Calculated properties

Calculations on Co2NiAg [#139] with DFT-r2SCAN yield a magnetic moment per atom of 1.13 μB per atom.

With optPBE-vdW, we obtain for Mn6Fe3Co2Ge [#65] a magnetic moment per atom of 1.76 μB per atom.

Experiment gives Mn2FeGa (tetragonal Heusler (D0_22-type), I4/mmm) a saturation moment per atom of 0.1775 μB (5 K, magnetometry). With DFT-HSE06, we obtain for cubic Mn2FeGa a magnetic moment per atom of 2.40 μB per atom.

Calculations on a (001) slab of CrIrCo2 [#63] (8.0 Å film) with DFT-r2SCAN (remark: doubtful) yield a magnetic moment per atom of 1.01 μB per atom.